Be2CdSe5Zn2 [R3m, #160], neutral missing Se atom (next to 4 Zn), 40-atom supercell
functional: r2SCAN0+SOC
theoretical largest energy gap near the Fermi level: 2.688 eV
theoretical energy separation between the highest filled and lowest empty states: 2.688 eV

GeHf3O8 [P2/m, #10], neutral antisite Ge on the Hf sublattice (site 2 of 2), 24-atom supercell
functional: vdW-DF-cx
theoretical largest energy gap near the Fermi level: 1.956 eV
theoretical energy separation between the highest filled and lowest empty states: 1.956 eV

Br4FeNa2 [Cmmm, #65]
functional: HSE06
theoretical largest energy gap near the Fermi level: 3.908 eV
theoretical energy separation between the highest filled and lowest empty states: 3.908 eV
maximum local spin moment: 3.712 μ_B

Pt3S3Se5Ti [Cm, #8]
functional: HSE06+D3(BJ)
theoretical largest energy gap near the Fermi level: 0.201 eV
theoretical energy separation between the highest filled and lowest empty states: 0.201 eV

AlGaNP [Cm, #8], neutral missing Ga atom (next to 2 N), 36-atom supercell
functional: HSE06
theoretical largest energy gap near the Fermi level: 0.309 eV
theoretical energy separation between the highest filled and lowest empty states: 0.000 eV

ordered Ga0.25Al0.75Sb [I-42m, #121], In on the Al site (site 1 of 3), substituted fraction x = 1/12
functional: HSE06
theoretical largest energy gap near the Fermi level: 1.341 eV
theoretical energy separation between the highest filled and lowest empty states: 1.341 eV

BiTaO4 [Pnc2], neutral Bi-on-Ta antisite, 24-atom cell
functional: HISS
theoretical largest energy gap near the Fermi level: 2.797 eV
theoretical energy separation between the highest filled and lowest empty states: 2.797 eV
measured: undoped BiTaO4 (P-1): band gap = 3.06 eV (powder, UV-vis diffuse reflectance)

AlAs6In5 [P31m, #157], neutral missing In atom (site 1 of 2), 36-atom supercell
functional: DD-RSH-CAM
remark: doubtful: the step to a band edge, which was taken from another method's bands, may not hold here
theoretical largest energy gap near the Fermi level: 0.313 eV

delafossite CuGaO2
functional: TASK
theoretical largest energy gap near the Fermi level: 1.798 eV
theoretical energy separation between the highest filled and lowest empty states: 1.798 eV
measured: band gap = 2.55 eV (powder, optical absorption)

ordered In0.5Al0.5N [P3m1, #156], neutral antisite Al on the In sublattice, 36-atom supercell
functional: GW (G0W0@r2SCAN)
theoretical largest energy gap near the Fermi level: 2.210 eV
theoretical energy separation between the highest filled and lowest empty states: 2.210 eV
measured: In0.5Al0.5N (alloy, wurtzite, P63mc): optical gap = 2.56 eV (film, sputtered on sapphire, degenerate n-type 10^20-10^21 cm-3, Burstein-Moss shifted)

cubic double perovskite AlNbO6Sr2
functional: DD-r2SCANH
theoretical largest energy gap near the Fermi level: 5.264 eV
theoretical energy separation between the highest filled and lowest empty states: 5.264 eV

CuO8W2Y [P2/c, #13], Mn on the Cu site, substituted fraction x = 1/4
functional: HSE06
theoretical largest energy gap near the Fermi level: 1.589 eV
theoretical energy separation between the highest filled and lowest empty states: 0.000 eV
total spin moment ms of the cell: 4 μ_B
maximum local spin moment: 4.336 μ_B